Computed values

Task: estimate the vdW-DF2 result for titanite-type CaSi2O5 (C2/c).
Answer: compression modulus 155 GPa
Experiment gives it a bulk modulus of 178.2 GPa (titanite A2/a, isothermal, A2/a phase stable above about 0.2 GPa, K' fixed at 4, high-pressure X-ray diffraction).

Task: estimate the RPA result for antifluorite Na2S (Fm-3m) (on the r2SCAN structure) (remark: on PBEsol's orbitals, and not r²SCAN's).
Answer: compression modulus 31 GPa
When it is measured, the bulk modulus is 49.4 GPa (antifluorite).

Task: estimate the revPBE result for Ce₇Ni₃ (P6₃mc, no. 186).
Answer: compression modulus 40 GPa
In the lab, it shows a bulk modulus of 24.6 GPa (at room temperature, by x-ray diffraction under pressure, on a powder).

Q: What does PBE+D3 give for zircon dysprosium vanadate?
A: The compression modulus is 138 GPa.
As measured, DyVO4 (I41/amd) has a bulk modulus of 140 GPa (from the elastic constants).

Task: estimate the HSE06+D3, Reuss's bound, as under hydrostatic pressure result for α-gallium orthoarsenate.
Answer: compression modulus 37 GPa

Task: estimate the r2SCAN0 result for boron carbide (B₄C) (Cm, no. 8).
Answer: compression modulus 256 GPa
In the lab, B4C (R-3m) shows a bulk modulus of 247 GPa.

Task: estimate the HSE06 result for LiH (Fm-3m).
Answer: compression modulus 38 GPa
As measured, it has a bulk modulus of 34.24 GPa (B1 (NaCl type)).

Task: estimate the PET-MAD, Reuss's bound at 300 K, on a structure that the potential relaxed and DFT didn't result for hexagonal lanthanum(III) oxide (P3̄m1, no. 164).
Answer: compression modulus 103 GPa
As measured, it has a bulk modulus of 113 GPa (powder, high-pressure equation of state).